Computed values

At the HSE12s level, quaternary Heusler CoFeCrGe ((001)-plane biaxial strain: -0.8%) shows a magnetization M of 1.46 μB/atom. Experiment gives unstrained CoFeCrGe (F-43m) a saturation moment per atom of 0.75 μB (polycrystal, 5 K, M(H) in a PPMS).